Calculated properties

- Mg1 Ni1 Sb1 (F-43m, No. 216), on the lattice of InNiSb: WC average DOS within approximately ±0.2 eV of the Fermi level 0.542 states/eV per atom, avg. Fermi velocity vF 6.176 10⁵ m/s, maximum local spin moment 0.000 μ_B
- Al2 N4 Sn1 Zn1 (I-4, No. 82): r2SCAN+D3(BJ) hole effective mass (harmonic mean over directions) 0.599 m₀
- Mg1 Ni1 O2 (Pmmm, No. 47): GGA-PBEsol magnetic moment 0.0 μB/atom
- trichromium silicide (Fm-3m, No. 225), +1.6% uniaxial strain along [001]: LDA average DOS within approximately ±0.2 eV of the Fermi level 0.961 states/eV per atom, avg. Fermi velocity vF 2.942 10⁵ m/s, maximum local spin moment 0.000 μ_B
- Ca4 O9 Ta2 (P6_3/m, No. 176): SevenNet-l3i5 (machine-learned potential) shear modulus (VRH average) 46.41 GPa, Young's modulus (Voigt–Reuss–Hill average) 120.3 GPa, elastic stiffness constant C11 199.9 GPa, elastic stiffness constant C12 96.78 GPa, elastic stiffness constant C13 53.21 GPa, elastic stiffness constant C33 123.0 GPa
- C3 Nb1 Ti2 W3 (P3m1, No. 156): r²SCAN electrical resistivity at 300 K 31 μΩ cm
- Cu1 Mg1 Zn2 (I-4m2, No. 119): LDA mean atomic volume 14 Å³ per atom
- ordered Mg0.5Hg0.5Te (P3m1, No. 156), at 1 GPa: HSEsol computed bandgap 1.0 eV
- Au1 Ir1 S2 (R-3m, No. 166): HSE enthalpy of formation -0.5 eV atom⁻¹
- Ba3 Mo1 O6 (C2/m, No. 12), +2% biaxial strain in the (010) plane, other dimensions held: GGA-PBEsol ΔE vs. the undeformed cell 8.931 meV per atom, mean in-plane stress (negative in compression) 4.083 GPa
- Al2 Ba1 Sn3 (P6/mmm, No. 191), on the lattice of BaGa2Sn3: r²SCAN (remark: doubtful) average DOS within approximately ±0.2 eV of the Fermi level 0.449 states/eV per atom
- strontium oxide (P4_2/mnm, No. 136): G0W0+BSE 589 nm refractive index with excitonic contributions included 1.859 [experiment: SrO (Fm-3m): refractive index 1.87 (at 589.3 nm, 293 K)]
- AlB2-type MnB2 (P6/mmm), +1.12% shear strain between [0001] and [11-20]: HSE (remark: doubtful: the result may have an error that comes from the set-up or the analysis) maximum local spin moment 3.611 μ_B [experiment: unstrained MnB2 (P6/mmm): ordered moment 2.6 μB (powder, for Mn, neutron diffraction)]
- As1 Cl5 Fr2 (I4mm, No. 107), -0.75% biaxial strain in the (001) plane: r²SCAN (remark: without LO-TO splitting) highest phonon wavenumber at q = 0 (without LO–TO splitting) 364 cm⁻¹
- B4 Sc1 W2 (Immm, No. 71): HSE computed bandgap 0.0 eV
- Rb3WO3F3 (R3): mBEEF enthalpy of formation -2.7 eV atom⁻¹
- Ir1 V3 Zr2 (R-3m, No. 166): GGA-PBEsol lowest zone-center optical phonon frequency (negative if imaginary) 147.7 cm⁻¹
- Ba1 Cu1 Ge2 Pt1 (I-4m2, No. 119): PET-OMAD-S (machine-learned potential) (remark: without LO-TO splitting) highest phonon wavenumber at q = 0 (without LO–TO splitting) 211 cm⁻¹
- Mg2 S3 Se1 Zn2 (Pm, No. 6): HSE computed direct gap Eg,dir 3.389 eV
- SrAg2O2 (P-3m1): SevenNet-0 (machine-learned potential) shear modulus (VRH average) 26.26 GPa, Young's modulus (Voigt–Reuss–Hill average) 71.48 GPa, elastic stiffness constant C11 126.4 GPa, elastic stiffness constant C12 65.88 GPa, elastic stiffness constant C13 70.12 GPa, elastic stiffness constant C33 107.9 GPa
- MgZrSb (P4/nmm): r²SCAN average DOS within approximately ±0.2 eV of the Fermi level 0.287 states/eV per atom, isotropically averaged Drude plasma energy 2.981 eV, basal-plane Drude plasma energy ħω_p 3.622 eV, intraband plasma frequency ωp (E ∥ c) 0.656 eV, product of resistivity and electron mean free path, averaged over directions 33.75 10⁻¹⁶ Ω m², bulk resistivity × MFP, basal plane 22.86 10⁻¹⁶ Ω m²
- C7 Ge5 Ti2 (R3m, No. 160), -1.2% biaxial strain in the (0001) plane: HSE computed direct gap Eg,dir 2.188 eV
- Cu1 In1 S1 Se1 (I2_12_12_1, No. 24), -2.25% uniaxial strain along [001]: vdW-DF3-opt2 (remark: without LO-TO splitting) highest phonon wavenumber at q = 0 (without LO–TO splitting) 290 cm⁻¹
- NbNi4Ga (C2/m), -2% biaxial strain in the (010) plane: r²SCAN lowest zone-center optical phonon frequency (negative if imaginary) 127.3 cm⁻¹